{"compound": "AuCuSn8", "space_group": "#21", "method": "MACE-MPA-0 (machine-learned potential)", "volume [Å³/atom]": 25.4}
{"compound": "WMoS4", "space_group": "#51", "system": "2D sheet, 2-layer slab", "method": "PBE+D3(BJ)", "electron affinity [eV]": 4.14}
{"compound": "Ga5Al2Sb7", "space_group": "#44", "system": "V_Ga^0 defect (site 2 of 3), 28-atom supercell, elemental reference states", "method": "SevenNet-l3i5 (machine-learned potential)", "defect formation energy [eV]": 1.25}
{"compound": "Ca4OF6", "space_group": "#137", "method": "mBJ", "calculated band gap [eV]": 8.14}
{"compound": "Na2TaSbO6", "space_group": "#14", "method": "DFT-PBE", "remark": "doubtful", "mean electron mass [m_e]": 0.47}
{"compound": "Ba2CaPbTi4O12", "space_group": "#139", "method": "MACE-MPA-0 (machine-learned potential)", "remark": "doubtful: the cell and its end members may not have kept one structure", "energy of mixing from BaCaTi2O6 and BaPbTi2O6 in the P4/mmm structure [meV/atom]": 0.094}
{"compound": "hafnium dioxide", "space_group": "#29", "system": "(100) face, 5.2 Å thick layer", "method": "AM05", "ionization energy [eV]": 7.23}
{"compound": "CoAl", "space_group": "R-3m", "system": "(10-10) surface, 4.6 Å film", "method": "DFT-PBEsol", "density of states within about 0.2 eV of the Fermi level [states/eV per atom]": 0.752, "spin polarisation near the Fermi level [%]": -21.08, "largest spin moment on one atom [μB]": 1.336}
{"compound": "Hf4CN", "space_group": "#65", "system": "(100) face, 3.8 Å thick layer", "method": "DFT-PBE", "surface energy [J/m2]": 2.34}
{"compound": "Pd2SbHg", "space_group": "#225", "method": "DFT (LDA)", "density of states within about 0.4 eV of the Fermi level [states/eV per atom]": 0.344}
{"compound": "MgCo2S4", "space_group": "Fd-3m", "system": "neutral Co interstitial, 28-atom cell", "method": "DFT-PBEsol", "largest shift of a host atom [Å]": 0.383}
{"compound": "CaIn2Si2", "space_group": "#99", "system": "Pb_In defect (site 1 of 2), doped with 25% lead", "method": "DFT-PBE", "density of states within about 0.4 eV of the Fermi level [states/eV per atom]": 0.204}
{"compound": "Sn4Te3S3Se2", "system": "2D sheet", "method": "DFT-PBEsol", "remark": "doubtful", "work function [eV]": 5.05}
{"compound": "NiFe", "space_group": "#59", "system": "(100) face, 3.8 Å thick layer", "method": "DFT-r2SCAN", "remark": "doubtful: it includes the strain energy of another functional's geometry", "surface energy [J/m2]": 2.38}
{"compound": "BN", "space_group": "F-43m", "method": "DFT (LDA)", "volume [Å³/atom]": 5.8, "experiment": "volume 5.91 Å³/atom (diffraction)"}
{"compound": "Pt2GeSi", "space_group": "Pmn21", "method": "DFT-PBEsol", "energy of formation [eV/atom]": -0.61}
{"compound": "baddeleyite-type TaNO", "system": "Mo_Ta defect, 1 out of 8", "method": "DFT-PBE", "substitution energy [eV]": 3.28}
{"compound": "Pt2Ga3", "space_group": "#164", "system": "(0001) face, 5.3 Å thick layer", "method": "DFT-PBE", "calculated band gap [eV]": 0.00}
{"compound": "nickel aluminum oxide", "space_group": "#70", "method": "DFT-PBE", "remark": "doubtful", "density of states within about 0.4 eV of the Fermi level [states/eV per atom]": 0.416, "spin polarisation near the Fermi level [%]": -99.98}
{"compound": "Ga2Sb2SeSTe4", "space_group": "Imm2", "method": "PET-OMat-S (machine-learned potential)", "remark": "doubtful: the cell and its end members may not have kept one structure", "energy of mixing from GaSbSeTe2 and GaSbSTe2 in the Imm2 structure [meV/atom]": -8.650}
{"compound": "B2CTe", "space_group": "R3m", "method": "rVV10", "volume [Å³/atom]": 13.1}
{"compound": "tetradymite-type Sb2SeTe2", "space_group": "#166", "system": "P_Se defect, 1 in every 7, with -0.8% equibiaxial strain parallel to (0001) in the ordered crystal's frame", "method": "r2SCAN+D4", "calculated gap between filled and empty levels [eV]": 0.000}
{"compound": "InAl3PAs3", "space_group": "Cm", "system": "Sn substituting for In, 1 in 4", "method": "mBJ", "calculated widest gap near the Fermi level [eV]": 1.563, "calculated gap between filled and empty levels [eV]": 0.000}
{"compound": "TaNbN2", "space_group": "P-6m2", "system": "(11-20) surface, 7.4 Å film", "method": "DFT-PBE", "mean distance to the nearest neighbour [Å]": 2.147, "distance between the film's outermost nuclei [Å]": 5.739, "shortest distance between two atoms [Å]": 2.049}